Computed values

crystal  symmetry  system  functional  volume [Å³ per atom]  lab value
Co  Fm-3m  +0.5% uniaxial strain along [111]  WC  10.5  unstrained Co (Fm-3m): volume 11.13 Å³/atom (291 K, diffraction)
anti-CdCl2-type Cs2O  R-3m, #166  -  PBEsol+D3(BJ)  30.0  volume 33.10 Å³/atom (diffraction)
tausonite (O3SrTi)  -  -3% uniaxial strain along [111]  MACE-MPA-0 (machine-learned potential)  12.1  unstrained O3SrTi (Pm-3m): volume 11.85 Å³/atom (diffraction)
NaBaZrBiO6  F-43m  -  PBE  15.1  -
S4TiZr  P3m1, #156  +0.75% uniaxial strain along [11-20]  PBE+D3(BJ)  20.5  -
Sn2Ge2SSe3  Pm  at 1.5 GPa  LDA  22.4  -
InGaPSb  P3m1  -  PET-MAD-S 1.6 (machine-learned potential)  27.4  -
HfNb2VC4  R3m  -  PET-OMat-S (machine-learned potential)  11.1  -
AlFe2O4 spinel  Fd-3m, #227  -  PBEsol  10.2  -
As5Fe3NiSb3  Pm, #6  -  PBE  17.5  -
willemite-II N4Si3  I-43d, #220  at 8 GPa  SevenNet-0 (machine-learned potential)  9.5  N4Si3 (P63/m) at ambient pressure: volume 10.40 Å³/atom (295 K, diffraction)
HfZrO4  Pc  -  PBEsol  11.5  -
Ba2LaCu3O7  Pmmm  at 5 GPa  PBEsol  13.0  -
AlBP2  P-4m2  -  r2SCAN  15.8  -
InPbS2  P4/mmm  -  AM05  24.2  -
Al2B5N8Sc  Cm, #8  -  PET-OMAD-S (machine-learned potential)  7.9  -